DFT results

NaAu(SO4)2 in P21/c by r²SCAN → ΔHf -1.29 eV per atom
CsSrBrCl2 in I4/mcm by r2SCAN+rVV10 → mass density 3.44 g/cm^3, energy above the convex hull of competing phases 27 meV atom⁻¹, cohesive energy 3.93 eV per atom
BaGa2Te4 in Cccm by r2SCAN+rVV10 → mass density 5.35 g/cm^3, energy above the convex hull of competing phases -47 meV atom⁻¹, cohesive energy 3.55 eV per atom
Ti6PtTe in Pm-3 by anisotropic Eliashberg theory in PBEsol → anisotropic Eliashberg Tc 0.1 K
Rb2PoBr6 in I4/m by r2SCAN+rVV10 → Fröhlich polaron coupling constant αe of conduction-band electrons 2.94, binding energy of the large electron polaron 46.1 meV, Fröhlich coupling constant for holes 5.16, binding energy of the large hole polaron 85.3 meV, mean longitudinal optical phonon energy ħω_LO 15 meV, ε_static (polaron model input) 7.3
CsAc2CuSeS3 in R3m by r²SCAN → mean atomic volume 30.7 Å³/atom
KCaBiF6 in P-6 by r²SCAN → ΔHf -3.26 eV per atom
NaGeAs in R3m by HSE06 → computed energy band gap 0.78 eV
Li3LaI6 in C2/m by r2SCAN+rVV10 → computed smallest direct gap 3.48 eV
jeppeite (potassium hexatitanate) by r2SCAN+rVV10 → mean atomic volume 12.6 Å³/atom; vs observed: volume 12.73 Å³/atom (diffraction)
Tl2DyCuSe3 in R3m, element: Cu by PBEsol, harmonic → PBEsol frequency of the lowest zone-center optical mode (imaginary shown as negative) 34 cm-1, highest Γ-point phonon frequency without LO-TO splitting (PBEsol) 217 cm-1, PBEsol-calculated frequency of the lowest-lying cell-doubling phonon (negative for an unstable mode) 20 cm-1, GGA-PBEsol frequency of the leading phonon instability (negative, 0 if absent) 0 cm-1, maximum phonon frequency (PBEsol) 237 cm-1, PBEsol mean phonon frequency ⟨ω⟩ 99 cm-1
AgAsSe in P-3m1 by HSE06 → computed energy band gap 0.00 eV